Simulation summary

When Li9SiGe2 [Immm] is calculated with PBEsol, the calculated band gap is 0.00 eV.
When the intermetallic Ti₂Mo₆Al (110) surface [C2/m, monoclinic] (film 8.3 angstroms in thickness) is calculated with v2-sregTM, the calculated band gap is 0.00 eV.
We ran HISS on the Pb₂SeTe (100) surface [Pmn2₁, orthorhombic] (film 9.1 angstroms in thickness) and found that its calculated band gap is 1.42 eV. Experiment gives bulk PbSe0.5Te0.5 (alloy, Fm-3m) a band gap of 0.3 eV (300 K, optical gap).
When the (001) facet of HfTiN (hafnium titanium nitride) [C2/m, monoclinic] (film 9.7 angstroms in thickness) is calculated with HSE06, the calculated band gap is 0.00 eV.
When NbMo6 [R-3] is calculated with vdW-DF2, the calculated band gap is 0.00 eV.
We ran r2SCAN on the TaAsO₅ (100) surface [P4/n, tetragonal] (film 13.3 angstroms in thickness) and found that its calculated band gap is 3.19 eV.
We ran HISS on intermetallic Ir₂Rh₃Pt₂ [P1̄, triclinic] and found that its calculated band gap is 0.00 eV.
We ran HSE06 on the (100) facet of SrMg₂O₃ (strontium magnesium oxide) [Immm, orthorhombic] (film 10.0 angstroms in thickness) and found that its calculated band gap is 3.61 eV.
We ran HSE06 on Fe4Co3PtNi2 [P4mm] and found that its calculated band gap is 0.00 eV.
When the (101̄0) facet of V₂GaC (vanadium gallium carbide) [P6₃/mmc, hexagonal] (film 10.0 angstroms in thickness) is calculated with HSE06, the calculated band gap is 0.00 eV.
We ran PBEsol on Mg₃IrGa₃Ge₂ (magnesium iridium gallium germanide) [P6̄2m, hexagonal] and found that its calculated band gap is 0.00 eV.
We ran r2SCAN+D3(BJ) on a 2D sheet of NbMo₂S₂Se₄ [Cm, monoclinic] (1L) and found that its calculated band gap is 0.00 eV.
When intermetallic Nb₂W₄PtAl [Pm, monoclinic] is calculated with r2SCAN, the calculated band gap is 0.00 eV.
We ran HSE12s on the (110) facet of In₂AlP₃ (indium aluminum phosphide) [Cmc2₁, orthorhombic] (film 11.9 angstroms in thickness) and found that its calculated band gap is 2.33 eV.
When Hf2Nb2TaTi3C8 [P1] is calculated with HSE12+SOC, the calculated band gap is 0.00 eV.
When the K₂PdF₃Br (010) surface [Amm2, orthorhombic] (film 14.8 angstroms in thickness) is calculated with HSE06, the calculated band gap is 2.48 eV.
We ran PBEsol on the (11-20) surface of Co2NiAl4 [R3m] (4.1 Å film) and found that its calculated band gap is 0.00 eV.
When a film, in (100) orientation, of intermetallic Zr₂ZnAl (film thickness ca. 11 Å, Miller indices {110} referred to the underlying tetragonal lattice) is calculated with vdW-DF2, the calculated band gap is 0.00 eV.
When Cs₂AgAuTe₂ (cesium silver gold telluride) [P6̄m2, hexagonal] is calculated with TASK, the calculated band gap is 0.00 eV.
We ran r2SCAN on intermetallic SrTl₃ [Pm3̄m, cubic] and found that its calculated band gap is 0.00 eV.
When a (100) film of PdPb2 (about 14 Å thick, with Sn for the outermost Pb) is calculated with HSE06, the calculated band gap is 0.00 eV.
When the (110) surface of MgLaYAg [P4mm] (5.3 Å film) is calculated with HSE06, the calculated band gap is 0.00 eV.
When MoPd5Ag2 [I4/mmm] is calculated with PBEsol+DMFT, the calculated band gap is 0.00 eV.
We ran PBEsol on PdAgS₄ (palladium silver sulfide) [P2/c, monoclinic] and found that its calculated band gap is 0.00 eV.